Simulation summary

1. YTiZrIr2 [I-4m2, no. 119]: PET-OMAD-S (machine-learned potential) (remark: without LO-TO splitting) maximum zone-center phonon frequency (no LO-TO splitting) 277 cm⁻¹
2. K6AsBi [P-6m2, no. 187]: r²SCAN cell volume per atom 41.3 Å³ per atom
3. V3PdN [Pm-3m, no. 221]: MACE-MPA-0 (machine-learned potential) cell volume per atom 12.2 Å³ per atom
4. PdCo3SiGe3 [Cm], -1.6% biaxial strain in the (100) plane: HISS cell volume per atom 12.9 Å³ per atom
5. Mg4Bi2O [I4/mmm, no. 139]: mBEEF heat of formation -0.92 eV atom⁻¹
6. MnFe5Ni2 [P4/mmm]: PET-OMat-S (machine-learned potential) incompressibility 136 GPa
7. Cu2NiSn [R3m, no. 160], pressure: 5 GPa: PET-OMat-S (machine-learned potential) cell volume per atom 13.4 Å³ per atom [experimental value: Cu2NiSn (Fm-3m) at ambient pressure: volume 13.26 Å³/atom (diffraction)]
8. Ni6CuAgAl4 [I4/mmm]: AM05 cell volume per atom 11.8 Å³ per atom
9. Zr2Ti3Ge4 [P21/c], at 8 GPa: PET-MAD-S 1.6 (machine-learned potential) cell volume per atom 16.1 Å³ per atom
10. Ga2SbAs [P-6m2, no. 187]: PBEsol heat of formation -0.01 eV atom⁻¹
11. ε-Ti2N [P42/mnm], +1.2% biaxial strain in the (100) plane: SG4 mean density of states in a window of roughly ±0.2 eV centred on EF 0.487 states/eV per atom, energy relative to the unstrained structure 3.822 meV/atom, mean in-plane normal stress in the tension-positive convention 4.299 GPa
12. Zn3S2Se [P6_3mc, no. 186]: r²SCAN calculated band-gap energy 2.25 eV
13. YTaGe [P4/nmm, no. 129]: r2SCAN+rVV10 cell volume per atom 20.9 Å³ per atom
14. β-oxygen (O), +1% (0001) biaxial strain: HSEsol net magnetization 1.00 μ_B/atom
15. Rb2Ag2HfO4 [C222]: evGW0@PBEsol calculated Eg^dir 3.154 eV
16. C20H18 [C2, no. 5]: r2SCAN+D3(BJ) harmonic mean of the directional hole effective masses 3.130 m₀